First-principles data

* chalcopyrite CuInSe2 (space group I-42d), (110) surface, 4.1 Å film: HSEsol electron affinity 3.79 eV; vs measured: CuInSe2 (I-42d): electron affinity 4.6 eV
* (010)-oriented monoclinic SnGe2Te3 surface (space group Cm), film thickness 4.3 Å: PET-OMat-S (machine-learned potential) surface energy 0.17 J/m2
* hexagonal actinium nitride (AcN) (space group P63mc), silicon substitutional on nitrogen, 8.33% Si substitution: GGA-PBEsol (remark: doubtful: a missing or small moment may come from starting with too little spin, or none) density of states within about 0.4 eV of the Fermi level 0.381 states/eV per atom
* rhombohedral lead titanate (PbTiO3) (space group R3m): HSE06 hybrid DFT computed band gap 3.58 eV
* trigonal TiSnSe4 (space group P-3m1), neutral tin antisite on the titanium site, 24-atom supercell: PBE+D3(BJ) mean outward shift of the defect site's first shell of neighbours 0.122 Å, largest shift of a host atom 0.126 Å
* (001)-oriented rock-salt tin selenide surface (space group Fm-3m), film thickness 6.0 Å: HSE06 hybrid DFT ionization energy 4.44 eV; vs measured: SnSe (orthorhombic (GeS-type, Pnma)): ionisation energy 4.92 eV ((100) face, XPS secondary cut-off)
* monoclinic SnPtSe4 (space group P2/m): PBE+D3(BJ) volume 22.5 Å³/atom
* (11-20)-oriented rhombohedral GaAlAsSb surface (space group R3m), film thickness 8.3 Å: PBE+D3(BJ) (remark: doubtful: it includes the strain energy of another functional's geometry) surface energy 0.73 J/m2